DFT results

r²SCAN run on beta-HgS in F4̄3m, cubic finished: bulk modulus B = 58 GPa [measured: HgS (phase not stated): bulk modulus 68.6 GPa]
r²SCAN run on trigonal CaSiTeO₆ in P312, trigonal finished: bulk modulus B = 130 GPa
r²SCAN+rVV10 run on rhombohedral Ag₃ScCl₆ in R3̄, rhombohedral finished: bulk modulus B = 44 GPa
r²SCAN+rVV10 run on orthorhombic Gd₂WO₆ in P2₁2₁2₁, orthorhombic finished: bulk modulus B = 146 GPa
r²SCAN+rVV10 run on rock salt MgS finished: bulk modulus B = 82 GPa [measured: bulk modulus 78.9 GPa (powder, high-pressure equation of state)]
r²SCAN run on orthorhombic K₂CuNbSe₄ in Fddd, orthorhombic finished: bulk modulus B = 20 GPa
r²SCAN+rVV10 run on tetragonal K₂CdGeS₄ in I4̄2m, tetragonal finished: bulk modulus B = 31 GPa
r²SCAN run on hexagonal PrPdIn in P6̄2m, hexagonal finished: bulk modulus B = 85 GPa
r²SCAN+rVV10 run on tetragonal K₄Na₄W₇MoO₂₄ in P4mm, tetragonal finished: bulk modulus B = 216 GPa
r²SCAN run on tetragonal Cu₂Sn in P4/nmm, tetragonal finished: bulk modulus B = 105 GPa
r²SCAN run on monoclinic La₆Ga₁₁TaO₂₈ in C2, monoclinic finished: bulk modulus B = 138 GPa
r²SCAN run on cubic Fe₂AlGe in Fm3̄m, cubic finished: bulk modulus B = 121 GPa
r²SCAN+rVV10 run on tetragonal Sc₅GaS₄ in I4/m, tetragonal finished: bulk modulus B = 98 GPa
r²SCAN run on Nb6InAl in Pm-3 finished: bulk modulus B = 163 GPa
r²SCAN run on cubic LiPdTe in F4̄3m, cubic finished: bulk modulus B = 72 GPa
r²SCAN run on hexagonal KZn₄SbO₇ in P6₃mc, hexagonal finished: bulk modulus B = 148 GPa
r²SCAN run on tetragonal Ba₆Al₂O₈(O₂) in I4/m, tetragonal finished: bulk modulus B = 71 GPa
r²SCAN+rVV10 run on monoclinic RbNaTe₅ in Cm, monoclinic finished: bulk modulus B = 16 GPa
r²SCAN run on orthorhombic ZrTaOs in Imma, orthorhombic finished: bulk modulus B = 216 GPa
r²SCAN run on Fe2Co3Si in P-3m1 finished: bulk modulus B = 212 GPa
r²SCAN+U run on CoSnF6 in R-3 finished: bulk modulus B = 25 GPa
r²SCAN run on orthorhombic Ni₂RhB in Pnma, orthorhombic finished: bulk modulus B = 260 GPa
r²SCAN run on Hf2TcRu in Fm-3m finished: bulk modulus B = 204 GPa
r²SCAN run on BaPdP2O7 in Pnma finished: bulk modulus B = 34 GPa